Task: estimate the r2SCAN result for MoCoP (Pnma).
Answer: volume scaling exponent of the magnetic moment 9.89 and bulk modulus under hydrostatic loading 264 GPa

Task: estimate the r2SCAN+rVV10 result for LaCeSbBr2 (P3m1).
Answer: volume per atom 34.3 Å3/atom

Q: What does HSE06 give for BaZnCm2O5 (I4/mcm)?
A: The calculated energy band gap is 4.48 eV.

Task: estimate the r2SCAN result for Cu3HfSe4 (P-43m).
Answer: volume per atom 23.0 Å3/atom

Q: What does r2SCAN+rVV10 give for Rb2SrBe2H8 (R-3m)?
A: The electron effective mass in the ab plane is 0.82 mₑ and the electron effective mass along [001] is 0.62 mₑ.

Q: What does HSE06 give for MgTiO(BO3) (P2_1/c)?
A: The largest sphere-integrated Ti moment magnitude is 0.69 Bohr magnetons.

Task: estimate the r2SCAN result for MnNiAl2 (P4/mmm).
Answer: net magnetic moment μ 0.71 μ_B/atom
Experiment gives Ni0.5Mn0.5Al (alloy, Pm-3m) a saturation moment per atom of 0.385 μB (4 K, vibrating sample magnetometry).

Task: estimate the r2SCAN result for Nd3Pt2 (R-3).
Answer: formation enthalpy -1.03 eV atom⁻¹